First-principles data

| compound | symmetry | functional | remark | result | measured |
|---|---|---|---|---|---|
| Sr2NiTeO6 | P21/c | HSE | - | calculated minimum vertical gap between the valence and conduction bands 3.83 eV; calculated band gap including spin-orbit coupling 3.83 eV | Sr2NiTeO6 (C2/m): band gap 3.71 eV (powder, 298 K, diffuse reflectance) |
| BaFeSi4O10 | P4/nmm | HSE | - | calculated minimum vertical gap between the valence and conduction bands 4.30 eV | - |
| Rb3PbZn2F9 | P-3m1 | HSE | - | calculated minimum vertical gap between the valence and conduction bands 6.11 eV; calculated band gap including spin-orbit coupling 5.10 eV; calculated direct gap E_g,dir with spin-orbit coupling included 5.59 eV | - |
| FeTi5(PO4)6 | P1 | HSE | - | calculated minimum vertical gap between the valence and conduction bands 1.32 eV | - |
| stishovite (SiO2) | P42/mnm | HSE | - | calculated minimum vertical gap between the valence and conduction bands 7.66 eV; calculated band gap including spin-orbit coupling 7.66 eV | optical gap 8.75 eV (single crystal, 290 K, optical absorption threshold) |
| In2TiCl5 | Cm | HSE | - | calculated minimum vertical gap between the valence and conduction bands 2.68 eV | - |
| K3YU2Te6 | C2/m | HSE | - | calculated minimum vertical gap between the valence and conduction bands 1.28 eV | - |
| Nd2NI3 | C2/m | HSE | 4f levels left out | calculated minimum vertical gap between the valence and conduction bands 2.14 eV; calculated band gap including spin-orbit coupling 1.90 eV; calculated direct gap E_g,dir with spin-orbit coupling included 1.95 eV | - |
| LiAuI4 | P21/c | HSE | - | calculated minimum vertical gap between the valence and conduction bands 1.33 eV; calculated band gap including spin-orbit coupling 0.90 eV; calculated direct gap E_g,dir with spin-orbit coupling included 1.21 eV | - |
| HgMnO3 | P-1 | HSE | - | calculated minimum vertical gap between the valence and conduction bands 2.66 eV; calculated band gap including spin-orbit coupling 2.51 eV | - |
| Cs2NaCeBr6 | Fm-3m | HSE | - | calculated minimum vertical gap between the valence and conduction bands 4.80 eV | - |
| Na2ZrGeSe4 | P2/m | HSE | - | calculated minimum vertical gap between the valence and conduction bands 0.87 eV; calculated band gap including spin-orbit coupling 0.72 eV | - |